DFT results

| Compound | Space group | Case | Method | Remark | Result | experiment |
|---|---|---|---|---|---|---|
| K2TaSbO6 | P4/mmm | - | PBEsol | doubtful: the gap is so narrow that the bands may be crossed or inverted | computed VBM–CBM gap 0.08 eV | - |
| orthorhombic NaO4Cl | Cmcm | (001) surface, 14.2 Å film | PBEsol | - | surface energy σ 0.10 J/m2 | - |
| BaH2 | Pnma, No. 62 | - | PBE0 | - | computed minimum direct band gap 5.133 eV | - |
| FeB-type HfSi | Pnma | (001) surface, 7.8 Å film | LDA | - | surface energy σ 2.70 J/m2 | - |
| AlGa2InS6 | R3, No. 146 | - | PET-MAD-S 1.6 (machine-learned potential) | - | E_f -0.81 eV per atom | - |
| AgAl8CuNi6 | Cmmm, No. 65 | - | PBEsol | - | computed VBM–CBM gap 0.00 eV | - |
| As2CaPd2 | - | film, in (100) orientation,, around 9 Å in thickness, indices relative to the ordered structure's axes, outermost As exchanged for Si | r2SCAN | - | vacuum work function 4.10 eV | - |
| Al2CoIr | Fm-3m, No. 225 | - | RPBE | doubtful: it includes the strain energy of another functional's geometry | E_f -0.74 eV per atom | - |
| SnGeSb4Se8 | Cm | - | PBE+D3(BJ) | - | lattice parameter a 25.98 Å; lattice parameter b 4.025 Å; unit-cell edge length c 6.973 Å; crystallographic density D_x 5.992 g/cm³; mean nearest-neighbor separation 2.780 Å; angle β between the conventional lattice vectors a and c 95.12 ° | - |
| (11-20)-oriented NiPd surface | R-3m, No. 166 | thickness t = 5.4 Å | PBEsol | - | magnetization M 0.56 μB/atom | - |
| EuSe4Y2 | I-42d, No. 122 | neutral V_Se, simulation box of 28 atoms | PBE | - | average displacement of first-nearest-neighbor atoms away from the defect site -0.019 Å; maximum displacement of a host atom from its unrelaxed position 0.230 Å | - |
| VSn2S3Se3 | Cm | sheet, 2 layers | PBE+D3(BJ) | - | vacuum work function 5.49 eV | - |
| 4H-S2Sn | - | free-standing 2D crystal, 3 ML | PBEsol+D3 | - | orientationally averaged effective hole mass (harmonic average) 1.660 m_e | - |
| Ba2O6WZn | Fm-3m, No. 225 | neutral V_Ba, simulation box of 40 atoms | r2SCAN | - | average displacement of first-nearest-neighbor atoms away from the defect site 0.056 Å; maximum displacement of a host atom from its unrelaxed position 0.080 Å | - |
| Ge3C2S2 | P3 | Sb substituting for S (3-fold site), 1 in 8 | LDA | - | near-Fermi-level density of states (DOS, window half-width ≈ 0.4 eV) 0.154 states/eV per atom | - |
| Ga3Ti | - | film, in (100) orientation,, slab thickness of about 8 Å | r2SCAN | - | vacuum work function 4.47 eV | - |
| (010)-oriented Al3BP4 surface | Cm, No. 8 | thickness t = 3.7 Å | PBE0@PBE | - | conduction band minimum below the vacuum level 3.35 eV | - |
| InPS4 | C2, No. 5 | ε_biaxial = +0.75%, strain plane (100) | r2SCAN+D3(BJ) | - | computed largest energy gap near the Fermi level 2.781 eV; computed highest occupied to lowest unoccupied eigenvalue gap 2.781 eV | unstrained InPS4 (I-4): band gap = 3.44 eV |
| ZnI2 | P42/nmc | sheet, 2 layers | r2SCAN+D3(BJ) | - | cleavage energy 0.21 J/m2 | - |
| Si2CGe | R3m | - | PBE+D3(BJ) | - | lattice parameter a 3.498 Å; unit-cell edge length c 35.26 Å | - |
| (110)-oriented LaSb2 surface | Cmce, No. 64 | thickness t = 8.9 Å | PBEsol | - | surface energy σ 0.94 J/m2 | - |
| Ge3Si5Sn4 | Cm, No. 8 | neutral V_Si (site 1 of 5), 36-atom supercell, referenced to the pure elements | r2SCAN | doubtful: it includes the strain energy of another functional's geometry | defect formation energy 1.61 eV | - |
| (110)-oriented FeMnNiPd surface | P4mm, No. 99 | thickness t = 5.7 Å | r2SCAN | doubtful: it includes the strain energy of another functional's geometry | surface energy σ 1.78 J/m2 | - |
| Al5Ni3 | C2/m, No. 12 | - | LDA | - | near-Fermi-level density of states (DOS, window half-width ≈ 0.4 eV) 0.409 states/eV per atom | - |
| Co3F8Li4O | Cm, No. 8 | Mn_Co (site 2 of 3), substituted fraction x = 1/9 | r2SCAN | - | lattice parameter a 9.564 Å; lattice parameter b 2.807 Å; unit-cell edge length c 11.37 Å; ⟨d_NN⟩ (dopant site, 6-fold coordination) 2.026 Å; per-atom volume change ΔV/V_0 0.022 % | - |
| In3AsSb2 | P-3m1 | (11-20) surface, 6.2 Å film | r2SCAN | - | vacuum work function 4.32 eV | - |
| (11-20)-oriented NiAs-type CrTe surface | - | thickness t = 8.1 Å | PBE | - | magnetization M 1.88 μB/atom | - |
| MoS2Te2W | P3m1, No. 156 | neutral V_Te (next to 3 Mo), simulation box of 24 atoms | rev-vdW-DF2 | doubtful | cell spin magnetic moment 0.125 μ_B; highest spin moment of any atom 0.038 μ_B | - |
| C2La | Fmmm, No. 69 | - | PBEsol | - | K_0 102 GPa | C2La (tetragonal CaC2-type, I4/mmm): bulk modulus = 76.3 GPa (300 K, synchrotron powder XRD in diamond anvil cell) |
| GeSb2Se4 | R3m, No. 160 | free-standing 2D crystal, layer number N = 1 | PET-OMat-S (machine-learned potential) | doubtful: it includes the strain energy of another functional's geometry | E_f -0.23 eV per atom | - |
| W3Ag | Cmmm | - | PBEsol | - | lattice parameter a 3.183 Å; lattice parameter b 4.384 Å; unit-cell edge length c 9.107 Å; crystallographic density D_x 17.23 g/cm³; mean nearest-neighbor separation 2.709 Å; minimum atomic pair distance r_min 2.709 Å | - |
| Pd3PtS4 | Fmmm, No. 69 | - | r2SCAN | - | E_f -0.49 eV per atom | - |